Q: What does HSEsol give for Ag2Ga2STe3 (P3m1) (on the lattice of In2Ga2STe3)?
A: The calculated band gap is 0.00 eV.

Q: What does LDA give for V₂Ir₃Ga (P4/mmm) (remark: doubtful: it includes the strain energy of another functional's geometry)?
A: The formation energy is -0.47 eV/atom.

Task: estimate the PBEsol result for Sr₂MgS₃ (P3̄m1).
Answer: calculated band gap 2.30 eV

Q: What does PBEsol give for Hf₃ZrC₂N₂ (P6̄m2)?
A: The formation energy is -1.32 eV/atom.

Q: What does HISS give for ScIrGa₂ (Cmcm) (at 3 GPa) (remark: without LO-TO splitting)?
A: The highest zone-center phonon is 248 cm-1.

Q: What does WC give for Ti6Cd2Cu (Fmmm)?
A: The density of states within about 0.2 eV of the Fermi level is 0.841 states/eV per atom.

Q: What does MGGAC give for CaMgAu₂ (P4/mmm) (shear strain of +3.6% between the [100] and [001] directions)?
A: The density of states within about 0.2 eV of the Fermi level is 0.371 states/eV per atom and the mean Fermi velocity is 8.619 10⁵ m/s.

Q: What does PET-OMat-S+D3(BJ) (machine-learned potential) give for wurtzite magnesium selenide (P6₃mc) (uniaxial [11̄00] strain of +0.75%)?
A: The energy relative to the unstrained cell is 0.167 meV/atom and the uniaxial stress, positive in tension is 0.290 GPa.

Q: What does r²SCAN+rVV10 give for Mn₃Pb (Pm3̄m) (remark: not the ground state)?
A: The density of states within about 0.2 eV of the Fermi level is 1.135 states/eV per atom, the mean Fermi velocity is 3.151 10⁵ m/s, the spin polarisation near the Fermi level is -69.03 % and the largest spin moment on one atom is 4.031 μB.

Task: estimate the r²SCAN result for RbSiH3 (P21/m).
Answer: volume 18.2 Å³/atom

Task: estimate the PBEsol result for CdZn3Se2Te2 (Pm).
Answer: calculated smallest direct gap 0.557 eV

Task: estimate the optB86b-vdW result for LuSbO₄ (I4₁/a) (remark: doubtful).
Answer: hole mass (harmonic mean over directions) 3.556 m_e

Task: estimate the PBEsol result for Ca₃GaN (Pm3̄m).
Answer: Drude plasma energy (mean over directions) 3.400 eV, resistivity times mean free path, ρλ (mean over directions) 16.93 10⁻¹⁶ Ω m², Poisson's ratio (Hill average) 0.213, longitudinal speed of sound in a polycrystal 5.907 km/s, transverse speed of sound in a polycrystal 3.568 km/s and elastic Debye temperature 417.3 K

Q: What does WC give for VTa (Cmmm)?
A: The density of states within about 0.2 eV of the Fermi level is 1.663 states/eV per atom and the mean Fermi velocity is 3.999 10⁵ m/s.

Task: estimate the SevenNet-0 (machine-learned potential) result for Ag2CuSbO4 (P1) (remark: without LO-TO splitting).
Answer: highest zone-center phonon 641 cm-1

Task: estimate the PBEsol result for Cs2RbAuC4N4 (Cc).
Answer: transverse speed of sound in a polycrystal 1.090 km/s and elastic Debye temperature 126.8 K

Q: What does PBEsol give for Zr3RhAl3Ge2 (P-62m)?
A: The volume is 17.0 Å³/atom.

Task: estimate the rVV10 result for zirconium diselenide (R3̄m) (remark: without LO-TO splitting).
Answer: highest zone-center phonon 232 cm-1

Q: What does r²SCAN give for Cs₂HfSe₃ (Cmcm)?
A: The electron effective mass is 0.59 m_e.

Task: estimate the PBEsol result for Pd₃InSnBi (R3).
Answer: formation energy -0.32 eV/atom

Task: estimate the MS2 result for ordered In₀.₅Ga₀.₅Sb (C222) (remark: doubtful: it includes the strain energy of another functional's geometry).
Answer: formation energy -0.01 eV/atom

Task: estimate the PBEsol result for VW₂MoSi₈ (Cmmm).
Answer: density of states within about 0.4 eV of the Fermi level 0.248 states/eV per atom, shear modulus (Hill average) 175.0 GPa, Young's modulus (Hill average) 413.7 GPa, Poisson's ratio (Hill average) 0.182, longitudinal speed of sound in a polycrystal 7.601 km/s and transverse speed of sound in a polycrystal 4.738 km/s

Task: estimate the r²SCAN+D3(BJ) result for orthorhombic silicon disulfide.
Answer: volume 24.2 Å³/atom
When it is measured, the volume is 24.96 Å³/atom (diffraction).

Task: estimate the vdW-DF-C09 result for boron triiodide (P6₃/m) (at 6 GPa).
Answer: lowest optical phonon at the zone centre (negative if imaginary) 54.14 cm⁻¹

Task: estimate the PBEsol+DMFT result for molybdenum mononitride (R3m).
Answer: largest lasting moment of a d shell in the paramagnet 0.131 μB, largest instantaneous moment of a d shell 1.661 μB and mass enhancement of the quasiparticles 1.123

Task: estimate the BLYP result for ScCoIr₂B₂ (Cccm) ((010) plane strained biaxially by -1%).
Answer: density of states within about 0.4 eV of the Fermi level 0.468 states/eV per atom

Task: estimate the HSE06 result for YHfAl (P4/nmm).
Answer: calculated band gap 0.00 eV

Task: estimate the r²SCAN result for InGaAl₂Sb₂As₂ (Cm) (remark: doubtful).
Answer: electron effective mass 0.16 m_e

Q: What does MS1 give for TaIrCoAl (R3m) (remark: doubtful: it includes the strain energy of another functional's geometry)?
A: The formation energy is -0.77 eV/atom.

Q: What does r²SCAN give for Y₃CuZn₂ (P3̄m1) (using the Y₃AuZn₂ cell parameters)?
A: The resistivity times mean free path, ρλ (along c) is 18.71 10⁻¹⁶ Ω m².

Task: estimate the HSE06 result for ScPtAg (I4mm).
Answer: volume 17.9 Å³/atom

Q: What does DD-RSH-CAM give for Sr₆Bi₃IBr₂ (C2/m)?
A: The calculated band gap is 1.62 eV.